Within hybrid DFT (HSE06), a W<sub>In</sub> center in zinc-blende InAs (F-43m, no. 216) (remark: a further charge may be stable; this method missed its lab check) is found to have an upper limit of the stable charge-state range of 1 e and a lowest stable defect charge state of 0.00 e.
P42/nmc ZrO<sub>2</sub> containing 6.25 cation% Ge and non-compensating O vacancies on 1.56% of the O sublattice (relaxed lattice parameters and positions (zero stress), one Zr<sub>30</sub>Ge<sub>2</sub>O<sub>63</sub> SQS, no configurational averaging) was studied in HSE06 on r2SCAN+rVV10 geometries (remark: the same calculation in r2SCAN+rVV10 missed its lab check), where its energy referenced to the polar Pca21 structure equals -11.9 meV per formula unit.
A Sc<sub>i</sub> center in diamond cubic Si (charge +1, spin 1, about C3v symmetry, nucleus: Sc with 10 Si at 2.50 to 2.82 Å, part of the defect and with the most spin) was studied in DD-PBE0 on HSE06 geometries (remark: the ground state is unsure), where its Voronoi spin population of the atom equals 0.480 electrons.
A V<sub>O</sub> center in Ga1 In1 O4 Zn1 (P2/m, no. 10) (Ga/Zn row ordering, q = +2, O site with d(Ga–O) = 1.94 Å (×1) and d(In–O) = 2.21–2.23 Å (×3)) was studied in DFT (r2SCAN), where its mean Bader charge on 4 O atoms at 3.3 Å from the defect centre equals -1.28 e, its net atomic charge from Bader analysis for one O atom 3.4 Å from the center of the defect equals -1.26 e, its net atomic charge from Bader analysis for one O atom 3.5 Å from the center of the defect equals -1.26 e, its net atomic charge from Bader analysis for one O atom 4.1 Å from the center of the defect equals -1.30 e, its net atomic charge from Bader analysis for one Ga atom 5.1 Å from the center of the defect equals 1.89 e and its mean Bader charge on 2 O atoms at 5.2 Å from the defect centre equals -1.29 e.
V_O with added H near the a-HfO<sub>2</sub>/a-InGa<sub>3</sub>Zn<sub>2</sub>O<sub>8</sub> interface (in the amorphous InGa<sub>3</sub>Zn<sub>2</sub>O<sub>8</sub>, 1.4 Å away from interface 1) was studied in TASK (remark: one site in one model; one charge is only metastable; the glass itself may hold the carrier; the passivant doesn't stay bonded at the defect; includes a wider rearrangement of the stack; its depth differs with its charge; the same calculation in HSE06 missed its lab check), where its (+3/+2) charge transition level above the a-InGa<sub>3</sub>Zn<sub>2</sub>O<sub>8</sub> VBM equals 3.35 eV.
Within transition-state theory on optB88-vdW//r2SCAN+rVV10, the reaction [C6H6N]* + HfI4 → I* + [C6H6N]HfI3 at a full inhibitor layer of aniline (bound by aniline + OH* → C6H6N* + H2O; 4.2 per nm²), less one molecule per cell, on amorphous HfO2 with 6.7 OH per nm² (1.19 nm² cell, gas at 10 Pa) (remark: not checked against measurements; from a constrained structure, not a true saddle; in the adsorbed product the ligand only bridges to the surface; one patch of a glass that a learned potential made; the constraint may raise the top; with estimated vibrations) is found to have a log10 of the net turnover frequency in s⁻¹ at 150 °C, neglecting competing reactions of -2.5, a log10 of the net turnover frequency in s⁻¹ at 250 °C, neglecting competing reactions of -2.4 and a log10 of the net turnover frequency in s⁻¹ at 350 °C, neglecting competing reactions of -2.3.
SiOCH(CH2N(CH3)2)(CH3) adsorbed on Ni/Si-terminated NiSi(111) precovered with 7.8 O per nm² (simulation cell of 1.16 nm² in the surface plane) was studied in rev-vdW-DF2 (remark: the surface itself rearranges; the layer rearranges into a lower form than its reference; the search may have missed a lower arrangement of the layer), where its O–Si bond length in the adsorbate equals 1.66 Å.
Ge3 Rh5 (Pbam, no. 55) (DFT-r2SCAN optimised structure, c<sub>0</sub> < a<sub>0</sub> < b<sub>0</sub>) was studied in LAK + Boltzmann transport with a constant mean free path (remark: the same calculation in r2SCAN missed its lab check; a component's sign depends on the scattering that is assumed), where its low-field ordinary Hall constant at 295 K for a field applied along the a direction (positive if hole-like) equals 0.529 ×10⁻¹⁰ m³/C, its normal Hall coefficient at 295 K (low field along b, negative for n-type conduction) equals 2.27 ×10⁻¹⁰ m³/C, its ordinary weak-field Hall coefficient at 295 K with the field along the c axis (negative for electron-like carriers) equals -0.188 ×10⁻¹⁰ m³/C and its orientationally averaged weak-field ordinary Hall coefficient at 295 K equals 0.871 ×10⁻¹⁰ m³/C.
Ge6 Rh7 Sc4 (Im-3m, no. 229) (structure optimized with r2SCAN) was studied in hybrid DFT (HSE06), where its ballistic conductance per unit area across the (001) plane equals 0.317 ×10¹⁵ S/m², its ballistic conductance per unit area across the (110) plane equals 0.330 ×10¹⁵ S/m² and its ballistic conductance per unit area across the (111) plane equals 0.334 ×10¹⁵ S/m².
Within hybrid DFT (HSE06), a Ru<sub>W</sub> center in 2H-WSe<sub>2</sub> is found to have a zero-phonon line (ZPL) for electron capture at q = +1 of 1.05 eV, a relaxation energy E<sub>rel</sub> (electron capture, initial charge +1) of 0.19 eV, an avg. phonon energy (e⁻ capture at q = +1) of 17 meV, a lower-bound Huang-Rhys factor for capture of an electron by the defect with charge +1 of 11.2, a classical electron capture barrier for charge state +1 of 0.97 eV and a free-to-bound emission peak (radiative electron capture, initial q = +1) of 0.86 eV.
gaseous Ge(O)H⁺ (rearranged, cation of: hydridooxogermanium) was studied in ωB97M-V//ωB97X-D3(BJ), where its ground-state spin multiplicity (2S + 1) equals 1.
Within HISS, an O vacancy occupied by a single H atom in amorphous In-Ga-Zn-O (In:Ga:Zn = 1:4:1) (remark: a learned potential made the glass; not checked against measurements; some of its traps are shallow in r2SCAN, and may ionise in a larger cell) is found to have a site-to-site variation (standard deviation) of the +1/-1 defect level of 0.29 eV and a site-to-site variation (standard deviation) of the +1/-1 level, after any energetically favourable hop at each charge of 0.28 eV.
Within RPBE, Pd5 Sr1 (P6/mmm, no. 191) is found to have an a-axis lattice constant of 5.5214 Å and a c lattice constant of 4.4823 Å. In experiments on it, a = 5.383, c = 4.392 Å (diffraction).
Within r2SCAN with HSE06 band edges, a C<sub>i</sub> center in ceria (CeO<sub>2</sub>) (Fm-3m, no. 225) (remark: r2SCAN misplaces the host's 4f levels; a lower state may be missing; the host's gap may be too narrow; the carriers probably lie mostly on the host's atoms) is found to have a (+3/+4) defect level above the top of the valence band of 2.32 eV and a (+3/+4) defect level below the bottom of the conduction band of 1.31 eV.
the gas-phase dissociative ionization e⁻ + GeCl2(thf) → GeCl2 + THF⁺ + 2 e⁻ (thf: tetrahydrofuran) was studied in B2GP-PLYP-D3(BJ)//ωB97X-D3(BJ) (remark: not checked against measurements), where its thermodynamic energy threshold E<sub>thr</sub> at 0 K equals 10.19 eV.
AlCl overlayer on Rh(211) (simulation cell of 1.07 nm² in the surface plane) was studied in rev-vdW-DF2 (remark: not checked against measurements), where its average chemisorption or physisorption energy per adsorbate at 13.1 per nm², negative if bound equals -3.16 eV.